compound; space group; case; observed; functional; calculated band gap [eV]
AlGaO3; R-3; -; AlGaO3 (alloy, R-3c): band gap 6.45 eV (film, XPS energy-loss onset); WC; 4.02
Zn2SSe(11-20) surface; P3m1; thickness t = 5.8 Å; -; PBE+D3; 2.59
MoSeTe; P63mc; sheet, 1 layer; -; HSE06@PBE; 1.74
In2AlP2As; P3m1; (11-20) surface, 4.2 Å film; -; HSE06@PBE; 2.54
Cd5SeTe4; Cm; -; Cd5SeTe4 (alloy, F-43m): band gap 1.43 eV (photoluminescence); PBEsol; 0.36
diamond cubic Si; Fd-3m; -; band gap 1.1 eV (diamond structure, 0 K); GLLB-SC; 1.05
AlN; -; (0001) film, about 15 Å thick; -; PBEsol; 3.44
GeSiO4; Pmn21; (100) surface, 7.0 Å film; -; PBEsol; 1.13
Cd2STe; P-4m2; -; -; HSE06@PBE; 1.24
Nb2CTe; Imm2; (100) surface, 6.4 Å film; -; PBE; 0.00
In2TeSe; R3m; -; -; HSE06@PBE; 0.57
LaInO3; R-3c; -; -; revPBE; 2.65